Q: What does HSE06 give for tetragonal SrBe₂N₂ (space group I4/mcm)?
A: The mean atomic volume is 11.8 Å3/atom.
In experiments on it, the volume is 11.93 Å³/atom (diffraction).